Computed values

Within PBEsol, ordered Ga$_{0.5}$Al$_{0.5}$BP$_{2}$ (Amm2) is found to have a mean atomic volume of 16 A^3/atom. KNa2As (R3m) was studied in PET-MAD-S 1.6 (machine-learned potential), where its mean atomic volume equals 32 A^3/atom. Within PET-OMAD-S (machine-learned potential), Ge$_{2}$InO$_{7}$Y (C2) (+1% equibiaxial strain in (001)) is found to have a mean atomic volume of 14 A^3/atom. Within LDA, GaGeRu$_{2}$ (P4/mmm) is found to have a mean atomic volume of 13 A^3/atom. In2Ga2Se2STe (Cm) was studied in r2SCAN+D3(BJ), where its mean atomic volume equals 28 A^3/atom. WInO4 (Cmmm) (+3% biaxial strain in the (001) plane) was studied in vdW-DF-cx, where its mean atomic volume equals 13 A^3/atom. BaZrN2 (I-42d) was studied in SCAN, where its mean atomic volume equals 19 A^3/atom. Within r2SCAN+rVV10, ReNiPdSe6 (P312) is found to have a mean atomic volume of 20 A^3/atom. Ga$_{3}$NiRh$_{2}$ (P4/mmm) was studied in PET-OMat-S (machine-learned potential), where its mean atomic volume equals 14 A^3/atom. Within rVV10, NbS$_{4}$W (P2/m) is found to have a mean atomic volume of 19 A^3/atom. GeTa (I4$_{1}$md) was studied in HSE12s, where its mean atomic volume equals 18 A^3/atom. Within LDA, Cu$_{2}$HgSe$_{3}$SnTe (Cm) (-1% equibiaxial strain in (010)) is found to have a mean atomic volume of 25 A^3/atom. Within PET-OMat-S (machine-learned potential), C$_{3}$Ge$_{5}$ (Cm) (+2% equibiaxial strain in (001)) is found to have a mean atomic volume of 15 A^3/atom. BaGaH$_{5}$ (F$\bar{4}$3m) was studied in r²SCAN, where its mean atomic volume equals 12 A^3/atom. Cu2HgSnS4 (I-42m) was studied in B1WC, where its mean atomic volume equals 21 A^3/atom. At$_{3}$In (C2/m) was studied in LDA, where its mean atomic volume equals 41 A^3/atom. Within PET-MAD-S 1.6 (machine-learned potential), SbSc$_{2}$Te (P$\bar{6}$m2) is found to have a mean atomic volume of 26 A^3/atom. Within HISS, Br$_{4}$Cs$_{2}$I$_{2}$Te (I4/mmm) is found to have a mean atomic volume of 41 A^3/atom. Within GFN1-xTB (tight binding), ramsdellite-type O$_{2}$Ti (at 5 GPa) is found to have a mean atomic volume of 9 A^3/atom. Measurements on O2Ti (Pnma) at ambient pressure find a volume of 11.43 Å³/atom (diffraction). Within PET-MAD-S 1.6 (machine-learned potential), zinc-blende ZnS (F-43m) is found to have a mean atomic volume of 20 A^3/atom. Experiment gives it a volume of 19.78 Å³/atom (diffraction). Within PBEsol, In$_{2}$TaTi$_{3}$ (P4/mmm) is found to have a mean atomic volume of 18 A^3/atom. Co$_{6}$TaV (Cmmm) was studied in r²SCAN (remark: doubtful), where its mean atomic volume equals 12 A^3/atom. Within PET-OMAD-S (machine-learned potential), AlB2-type B$_{2}$Hf (-3% [11$\bar{2}$0] uniaxial strain) is found to have a mean atomic volume of 10 A^3/atom. In experiments on unstrained B2Hf (P6/mmm), the volume is 9.90 Å³/atom (diffraction). Within optB88-vdW, LiLuOS (P4/nmm) is found to have a mean atomic volume of 15 A^3/atom. InAl3P2Sb2 (P3m1) was studied in PBEsol, where its mean atomic volume equals 26 A^3/atom. C$_{3}$Mo$_{2}$Ti$_{2}$ (I4/mmm) was studied in PET-OMat-S (machine-learned potential), where its mean atomic volume equals 12 A^3/atom. As$_{2}$B$_{3}$Sb (I$\bar{4}$m2) (at 2.5 GPa) was studied in rMS-RPBEl, where its mean atomic volume equals 15 A^3/atom. Within r2SCAN+D3(BJ)-ATM, ScOBr (Pmmn) is found to have a mean atomic volume of 20 A^3/atom. Measurements on ScOBr (Pmmn) find a volume of 20.36 Å³/atom (293 K, diffraction). NbSn2PtS8 (P2/m) was studied in LDA, where its mean atomic volume equals 20 A^3/atom. Within revTPSS, GeNi (P2$_{1}$3) is found to have a mean atomic volume of 13 A^3/atom. Measurements on GeNi (Pnma) find a volume of 13.40 Å³/atom (diffraction). Hg3ZnTe4 (Pm) was studied in r²SCAN, where its mean atomic volume equals 34 A^3/atom. Within MACE-MPA-0+D3(BJ) (machine-learned potential), CaI$_{6}$MgV (P312) is found to have a mean atomic volume of 36 A^3/atom.